First-principles data

When orthorhombic HfO4V (#65) (+1.6% uniaxial deformation along [100], cell otherwise fixed) is calculated with r2SCAN+rVV10, the largest atomic spin magnetic moment is 1.018 μB. When trigonal CdHgSe2 (#156) (uniaxially strained by +2.4% along [1-100]) is calculated with PET-OMAD-S (machine-learned potential), the energy relative to the unstrained structure is 2.014 meV/atom and the uniaxial tensile stress (negative in compression) is 0.968 GPa. When defect chalcopyrite In2Te4Zn is calculated with DFT (PBE), the atomic volume is 35.2 Å³/atom. When monoclinic C2Rh6ScSe2 (#6) is calculated with DFT (PBEsol), the atomic volume is 14.0 Å³/atom. When monoclinic Al3GaO8Zn2 (#8) (-1.5% (001) biaxial strain) is calculated with DFT (PBE), the energy relative to the unstrained structure is 3.687 meV/atom and the mean in-plane stress σ∥ (positive = tensile) is -3.615 GPa. When orthorhombic MoN3W2 (#38) is calculated with MACE-MPA-0 (machine-learned potential), the lowest optical phonon frequency at Γ (imaginary shown as negative) is 114.2 cm^-1. We ran DFT (r2SCAN) on tetragonal O3W (#130) and found that its formation energy per atom is -2.31 eV/atom. As measured, O3W (P21/c) has a formation enthalpy of -201.45 kcal/mol, or -2.1839 eV/atom (298 K, yellow form). We ran DFT (r2SCAN) on tetragonal SrHfO3 (I4/mcm) (remark: without LO-TO splitting) and found that its highest phonon wavenumber at q = 0 (without LO–TO splitting) is 830 cm^-1. We ran r2SCAN+rVV10 on PbSiCTe (R3m) (remark: doubtful) and found that its hole effective mass (harmonic mean over directions) is 0.672 m0. When monoclinic Al3As2P (#8) is calculated with HSE06@PBE, the theoretical band gap is 2.09 eV. When tetragonal Br2Cr (#136) is calculated with vdW-DF-C09, the largest atomic spin magnetic moment is 3.740 μB. When a nanosheet of Se4TaW (εyy = +2%, other strain components zero, y in-plane and ⊥ shortest lattice vector) is calculated with DFT (PBEsol), the average DOS within approximately ±0.2 eV of the Fermi level is 0.520 states/eV per atom. When C (Fd-3m) (+0.75% biaxial strain in the (111) plane) is calculated with DFT (PBEsol), the energy relative to the unstrained structure is 2.181 meV/atom and the mean in-plane stress σ∥ (positive = tensile) is 9.259 GPa. We ran DFT (PBEsol) on monoclinic Nb2PdSi4Ti (#6) and found that its formation energy per atom is -0.54 eV/atom. When tetragonal Co2Ir (#140) is calculated with MACE-MPA-0 (machine-learned potential), the formation energy per atom is 0.41 eV/atom. We ran r2SCAN+D3(BJ) on CdI2-type MgI2 (P-3m1) (+1.6% biaxial strain in the (0001) plane, other dimensions held) and found that its energy relative to the unstrained structure is 3.370 meV/atom and its mean in-plane stress σ∥ (positive = tensile) is 0.950 GPa. We ran PBE+D3(BJ) on Ca2Cl3Br (P3m1) and found that its hole effective mass (harmonic mean over directions) is 1.501 m0, its G_VRH is 9.15 GPa, its E_Hill is 23.20 GPa, its elastic stiffness constant C11 is 46.55 GPa and its elastic stiffness constant C12 is 12.25 GPa. We ran PBE+D3(BJ) on monoclinic GeO4Si (#5) (at 6 GPa) (remark: doubtful) and found that its hole effective mass (harmonic mean over directions) is 3.310 m0. We ran DFT-LDA on orthorhombic Ge2Si (#44) and found that its lowest optical phonon frequency at Γ (imaginary shown as negative) is 89.60 cm^-1. When monoclinic Si4TaTi (#6) is calculated with DFT-LDA, the density is 6.718 g/cm³ and the mean nearest-neighbour distance is 2.488 Å. We ran DFT (PBE) on K2CrO4 (Cmcm) (remark: doubtful) and found that its hole effective mass (harmonic mean over directions) is 6.937 m0. When wurtzite InP is calculated with PBEsol0, the theoretical lowest direct bandgap is 2.094 eV. As measured, InP (P63mc) has a band gap of 1.42 eV (nanostructure, 300 K, photoluminescence). We ran DFT (PBE) on orthorhombic BaCaO6Zr2 (#44) and found that its relative energy E_rel (reference: P4/mmm structure) is -46.90 meV/atom. We ran WC on Cu2InGaO4 (P-3m1) (remark: doubtful) and found that its hole effective mass (harmonic mean over directions) is 2.922 m0. We ran DFT (PBEsol) on tetragonal InMgRuZr (#99) (uniaxially strained by +1.5% along [110]) and found that its atomic volume is 18.8 Å³/atom. We ran DFT (PBE) on trigonal Cd2SeTe2Zn (#156) and found that its hole effective mass (harmonic mean over directions) is 0.170 m0, its G_VRH is 14.46 GPa, its E_Hill is 38.86 GPa, its elastic stiffness constant C11 is 64.90 GPa and its elastic stiffness constant C12 is 30.77 GPa. We ran DFT (PBEsol) on CaTiO3 (R3m) (on the lattice of SrTiO3) and found that its mean nearest-neighbour distance is 1.982 Å and its average distance from the Ca site to its 12 nearest neighbors is 2.772 Å. We ran DFT (PBEsol) on monoclinic AlCu3In2O6 (#12) and found that its electron band mass is 0.52 m0. When rhombohedral CSiTaW (#160) is calculated with DFT (PBE), the density is 12.30 g/cm³, the mean nearest-neighbour distance is 2.280 Å, the length of lattice vector a is 3.106 Å, the cell length c is 19.63 Å and the average distance from the W site to its 3 nearest neighbors is 2.115 Å. When cubic AlAs4In3 (#215) is calculated with DFT (PBEsol), the atomic volume is 26.7 Å³/atom. We ran DFT (r2SCAN) on tetragonal BaTiO3 (P4mm) (-2.4% biaxial strain in the (110) plane) and found that its energy relative to the unstrained structure is 13.89 meV/atom and its mean in-plane stress σ∥ (positive = tensile) is -7.458 GPa. When orthorhombic NiSi4Ti3 (#25) (at 16 GPa) is calculated with DFT (r2SCAN), the average DOS within approximately ±0.2 eV of the Fermi level is 0.582 states/eV per atom.